Calculated properties

Ir3Ge7-type molybdenum antimonide
functional: DFT (r2SCAN)
ρ_calc: 8.51 g/cm³
formation energy with respect to competing phases: 1 meV per atom
crystal binding energy relative to isolated atoms: 3.47 eV/atom
electronic density of states at the Fermi level N(E_F): 0.90 per eV per atom

BaTiFeAs2 in P3m1, No. 156
functional: DFT (r2SCAN)
volume per atom: 23.7 Å³ per atom

Rb2NaAu3As2 in P21/m
functional: hybrid DFT (HSE06)
calculated smallest direct band-gap energy E_g,dir: 1.23 eV

Ag2Se in Pnma
functional: hybrid DFT (HSE06)
calculated bandgap energy: 0.18 eV
expt.: Ag2Se (P212121): band gap = 0.08 eV (293 K)

Cd(NH3)I2 in Cm
functional: optB86b-vdW
volume per atom: 20.7 Å³ per atom

Na3PtH5 in Imm2, No. 44
functional: hybrid DFT (HSE06)
calculated smallest direct band-gap energy E_g,dir: 1.60 eV

TlNbO4 in P2/c, No. 13
functional: DFT (r2SCAN)
ρ_calc: 7.80 g/cm³
formation energy with respect to competing phases: -28 meV per atom
crystal binding energy relative to isolated atoms: 5.35 eV/atom

(SBr2)(POBr3) in P-1, No. 2
functional: r²SCAN+D4
volume per atom: 30.2 Å³ per atom

δ-Pd2Al3 in P-3m1, (01-11) surface
functional: DFT (r2SCAN)
WF: 4.42 eV

Nb9Se in P4/mmm, No. 123
functional: r²SCAN+rVV10
ρ_calc: 8.57 g/cm³
formation energy with respect to competing phases: 97 meV per atom
crystal binding energy relative to isolated atoms: 6.46 eV/atom
electronic density of states at the Fermi level N(E_F): 1.05 per eV per atom

RbPaSe3 in R-3m
functional: r²SCAN+rVV10
ρ_calc: 5.30 g/cm³
formation energy with respect to competing phases: 38 meV per atom
crystal binding energy relative to isolated atoms: 4.67 eV/atom

Ba4Cu3MnO12 in Im-3m, No. 229
functional: DFT (r2SCAN)
magnetization M: 0.00 Bohr magnetons per atom

Cs2AgAsCl6 in P4mm, No. 99
functional: r²SCAN+rVV10
magnetization M: 0.00 Bohr magnetons per atom

Cr3O4(OH)F in Cm, No. 8
functional: DFT (r2SCAN)
remark: the magnetic order is undecided
maximum local magnetic moment: 2.20 Bohr magnetons
μ_0M_s: 0.99 T
magnitude of the spin polarization at the Fermi level: 100 %
energy by which FM order is favored over the best competing order: 3 meV per magnetic atom

ordered K0.875Na0.125Si in Pa-3, No. 205
functional: DFT (r2SCAN)
formation energy from the elements: -0.14 eV/atom

lithium disilicate (Li2Si2O5) in Ccc2, No. 37
functional: DFT (r2SCAN)
ρ_calc: 2.46 g/cm³
formation energy with respect to competing phases: -2 meV per atom
crystal binding energy relative to isolated atoms: 5.80 eV/atom
expt.: density = 2.454 g/cm³ (orthorhombic)

D88 pentatitanium trisilicide
functional: DFT (r2SCAN)
K_0: 148 GPa
expt.: bulk modulus = 140 GPa (single crystal, Hill average of elastic constants measured by resonance)

4H-tin(IV) selenide
functional: optB86b-vdW
formation energy from the elements: -0.34 eV/atom
expt.: SnSe2 (P-3m1): formation enthalpy = -125 kJ/mol (298 K)

Ba3Ho2O6 in Cmcm
functional: hybrid DFT (HSE06)
remark: 4f moments left out
magnetization M: 0.00 Bohr magnetons per atom

L21 Fe2CoGa
functional: DFT (r2SCAN)
maximum local magnetic moment: 2.77 Bohr magnetons
μ_0M_s: 1.75 T
magnitude of the spin polarization at the Fermi level: 55 %
energy by which FM order is favored over the best competing order: 136 meV per magnetic atom
expt.: saturation moment per atom = 1.27 μB (L2_1)

YOsIrSi in F-43m
functional: hybrid DFT (HSE06)
calculated smallest direct band-gap energy E_g,dir: 0.69 eV

BaRu2O6 in P-31m, No. 162
functional: r²SCAN+rVV10
maximum spin polarization of the current over all directions: 0.0 %
maximal altermagnetic spin-splitting energy: 0.00 eV
average altermagnetic (AM) splitting of opposite-spin bands: 0.000 eV

K4NaAs2 in R-3m, No. 166
functional: r²SCAN+rVV10
formation energy from the elements: -0.50 eV/atom

ScMg5Au4 in Pmn2_1, No. 31
functional: DFT (r2SCAN)
K_0: 80 GPa

NaCuFe2Te3S in Cm, No. 8
functional: DFT (r2SCAN)
volume per atom: 27.8 Å³ per atom

orthorhombic LuFeO3 in Pnma, gap: HSE06, wavelength: 589, thickness: 500
functional: r²SCAN+U with independent particles and HSE06's gap, at 589 nm
sub-direct-gap refractive index n(589 nm): 2.28
birefringence at 589 nm (if below the direct band gap): 0.062

Ba4CuO5 in Immm
functional: DFT (r2SCAN)
ρ_calc: 6.14 g/cm³
formation energy with respect to competing phases: 2 meV per atom
crystal binding energy relative to isolated atoms: 5.04 eV/atom

Fr2NaLaCl6 in Fm-3m
functional: DD-r²SCANH with spin-orbit coupling
calculated bandgap energy: 8.32 eV

AlH2(BH4) in Pban, No. 50
functional: r²SCAN+D4
magnetization M: 0.00 Bohr magnetons per atom

MnV3O6 in P1, No. 1, transition: Curie
functional: PBE+U linear response
Weiss temperature from linear-response exchange parameters: -110 K
energy width of the spin-wave dispersion from a linear-response (LR) calculation: 136 meV

BaGeB2O6 in P1
functional: DFT-PBE
magnetization M: 0.00 Bohr magnetons per atom

Cs4MgSb2 in R-3m, No. 166
functional: DFT-PBE
volume per atom: 57.9 Å³ per atom